DFT results

BiInTe₂ (#160) by PET-MAD-S 1.6 (machine-learned potential) => enthalpy of formation -0.29 eV per atom
CN₂Re₉ (#189) by rVV10 => calculated energy band gap 0.00 eV
AlCNSi (#156) by r²SCAN => length of lattice vector a 3.089 Å, c-axis length 5.020 Å, mass per unit volume 3.245 g/cc, average nearest-neighbor distance 1.846 Å, minimum distance from Si to its nearest neighbors 1.809 Å, largest Si–ligand distance in the first coordination shell 1.870 Å
GeIrMgSc (#216) by GGA-PBEsol => volume per atom 15.7 Å³/atom
CGa₂Ru₂Y (#123) by rMS-RPBEl => N(E) within ~0.2 eV of EF 0.486 states/eV per atom
In3Al2As2Sb3 (Imm2) by HSE => calculated energy band gap 0.76 eV
Ba₂Cu₂SSeTe (#8) by GGA-PBEsol (remark: doubtful) => me* 0.54 m0
ScAgCr2O8 (I-4m2), at 2.5 GPa by HSE => calculated minimum vertical band gap 1.945 eV
K4SiGeAs4 (I222) by GGA-PBEsol (remark: without LO-TO splitting) => highest phonon wavenumber at q = 0 (without LO–TO splitting) 375 cm⁻¹
Ag₃AuS₂ (#155) by r²SCAN => directionally averaged hole effective mass (harmonic mean) 0.888 m0
Al₂BLaPt₂ (#123) by MACE-MPA-0 (machine-learned potential) (remark: without LO-TO splitting) => highest phonon wavenumber at q = 0 (without LO–TO splitting) 462 cm⁻¹
rhombohedral CuLaO₃, uniaxially strained by -2.4% along [0001] by r²SCAN => calculated energy band gap 0.00 eV
Pb2Sb2O7 (C2/m) by GGA-PBEsol => volume per atom 18.3 Å³/atom; vs experimental value: Pb2Sb2O7 (Fd-3m): volume = 12.78 Å³/atom (diffraction)
half-Heusler NiSbSc by r²SCAN => calculated energy band gap 0.34 eV; vs experimental value: band gap = 0.38 eV (Arrhenius fit of resistivity)
rock-salt YN (Fm-3m), +3% uniaxial strain along [001] by r²SCAN => volume per atom 14.9 Å³/atom; vs experimental value: unstrained YN (Fm-3m): volume = 14.50 Å³/atom (diffraction)
P₄Pd₂Sr (#139) by r²SCAN => enthalpy of formation -0.71 eV per atom